Computed values

| formula | space group | theory | result | experiment |
|---|---|---|---|---|
| In4 Se8 Sn1 | R3m | HSEsol | calculated direct band gap 0.57 eV; calculated SOC-corrected band gap 0.39 eV; mass per unit volume 5.86 g/cm3; formation energy with respect to competing phases 19 meV/atom | - |
| Sb2Cl7F3 | C2 | hybrid DFT (HSE06) | calculated direct band gap 3.15 eV | - |
| Ga2 Se5 | I4/m | hybrid DFT (HSE06) | calculated direct band gap 2.36 eV | - |
| Ba1 O6 Sr1 W1 Zn1 | F-43m | hybrid DFT (HSE06) | calculated direct band gap 4.58 eV; calculated SOC-corrected band gap 4.43 eV | Ba1 O6 Sr1 W1 Zn1 (Fm-3m): band gap 3.5 eV (powder, 295 K, diffuse reflectance) |
| Cl3 Li1 Mn1 | R-3 | r2SCAN+U+rVV10 | calculated direct band gap 4.41 eV | - |
| B1 Cu1 Hg2 Se4 | I-4 | hybrid DFT (HSE06) | calculated direct band gap 0.72 eV | - |
| orthorhombic silicon diarsenide | - | rev-vdW-DF2 | calculated direct band gap 0.95 eV | - |
| CdSO4 | Cmcm | hybrid DFT (HSE06) | calculated direct band gap 5.33 eV; mass per unit volume 4.29 g/cm3; formation energy with respect to competing phases -79 meV/atom | CdSO4 (Pmn21): density 4.691 g/cm³ (given as specific gravity) |
| Au1 Gd1 Te2 | P-42<sub>1</sub>m | hybrid DFT (HSE06) | calculated direct band gap 0.90 eV | - |
| Sr4Sn3O10 | I4/mmm | hybrid DFT (HSE06) | calculated direct band gap 4.22 eV | - |
| Ge2Te3 | R-3 | hybrid DFT (HSE06) | calculated direct band gap 1.90 eV; calculated SOC-corrected band gap 1.64 eV; mass per unit volume 4.58 g/cm3; formation energy with respect to competing phases 10 meV/atom | - |
| SrCaP2 | P-62m | DFT (r2SCAN) | calculated direct band gap 1.41 eV | - |
| Mn1 Ni1 O12 V4 | C2 | r2SCAN+U | calculated direct band gap 1.84 eV | - |
| In2GeS | I-42d | hybrid DFT (HSE06) | calculated direct band gap 0.69 eV; calculated SOC-corrected band gap 0.67 eV | - |
| NaTaN2 | Cm | hybrid DFT (HSE06) | calculated direct band gap 3.01 eV; calculated SOC-corrected band gap 2.33 eV; mass per unit volume 8.10 g/cm3; formation energy with respect to competing phases -160 meV/atom | - |
| Na2ThF6 | P321 | hybrid DFT (HSE06) | calculated direct band gap 9.17 eV | - |
| Ca2 Ge2 O10 Ti1 Zr1 | P-1 | hybrid DFT (HSE06) | calculated direct band gap 5.13 eV; calculated SOC-corrected band gap 4.99 eV; mass per unit volume 4.30 g/cm3; formation energy with respect to competing phases 3 meV/atom | - |
| Mg2 Na2 O12 S3 | P2<sub>1</sub>3 | hybrid DFT (HSE06) | calculated direct band gap 6.94 eV | - |
| 2H beta-gallium(II) selenide | - | HSE06+D3 | calculated direct band gap 1.82 eV; mass per unit volume 5.21 g/cm3; formation energy with respect to competing phases -84 meV/atom | smallest direct gap 1.97 eV (powder, diffuse reflectance), density 5.03 g/cm³ (hexagonal) |
| Ca3 O4 Sr1 | Pm-3m | r2SCAN0 | calculated direct band gap 6.11 eV; mass per unit volume 3.88 g/cm3; formation energy with respect to competing phases 45 meV/atom | - |
| Ca4 O6 Pt1 | R-3c | hybrid DFT (HSE06) | calculated direct band gap 4.20 eV | - |
| Ba3 Ga4 O9 | P-1 | hybrid DFT (HSE06) | calculated direct band gap 4.76 eV | - |
| Ba3 Cd1 O4 | R-3c | DFT (r2SCAN) | calculated direct band gap 1.87 eV | - |
| Cd3ZnS4 | I-42m | hybrid DFT (HSE06) | calculated direct band gap 2.36 eV | - |